compound  space group  system  experimental value  theory  remark  result
trigonal ordered TiS0.5Se1.25Te0.25  P3m1  -  -  r2SCAN+rVV10  -  theoretical band gap 0.00 eV
orthorhombic AgGaTeS  I212121  -  -  AM05  doubtful: it includes the strain energy of another functional's geometry  energy of mixing from AgGaS2 and AgGaTe2 in the I-42d structure 40.98 meV/atom
cubic AuCu4Sn  F-43m  -  -  AM05+SOC  -  density of states within about 0.2 eV of the Fermi level 0.355 states/eV per atom
AgCuCdSiTe4  I-4  +2% biaxial strain in the (110) plane, other dimensions held  -  SevenNet-l3i5 (machine-learned potential)  without LO-TO splitting  top optical phonon 309 cm-1
ilmenite MgTiO3  -  -  longitudinal speed of sound 8.38 km/s (ilmenite structure, polycrystal), transverse speed of sound 4.49 km/s (ilmenite structure, polycrystal), Debye temperature 687 K (from elastic constants, from the density and sound velocities measured by Liebermann)  PBEsol  -  elastic constant C44 82.39 GPa; Poisson's ratio (Hill average) 0.281; longitudinal speed of sound in a polycrystal 8.686 km/s; transverse speed of sound in a polycrystal 4.795 km/s; elastic Debye temperature 733.5 K
monoclinic Ga2Al2B2Sb5P  C2  -  -  PBEsol  -  bulk modulus 68 GPa
monoclinic ordered Zr0.5Ti0.5V2Mo3  C2/m  -  -  SevenNet-0 (machine-learned potential)  -  bulk modulus 204 GPa
tetragonal In2Sc2Zr  I4/mmm  -  -  AM05  -  energy of formation -0.16 eV/atom
zinc-blende AlP  F-43m  -2.4% biaxial strain in the (111) plane, other dimensions held  -  GFN1-xTB (tight binding)  -  energy relative to the unstrained cell 14.13 meV/atom; mean in-plane stress, positive in tension -4.691 GPa
HfNbTa2Ge2  Cmcm  -  -  optB88-vdW  -  energy of formation -0.38 eV/atom
rhombohedral ordered Zr0.25Ti0.75Te2  R-3m  -1.5% strain applied along the [1-100] axis  -  rVV10  -  volume 29.5 Å³/atom
trigonal SrPtSO6  P312  -  -  PBEsol  -  lowest optical phonon at the zone centre (negative if imaginary) 124.4 cm⁻¹; mean electronic relative permittivity 4.651; long-wavelength refractive index (mean over directions) 2.157; birefringence (extraordinary less ordinary index) -0.514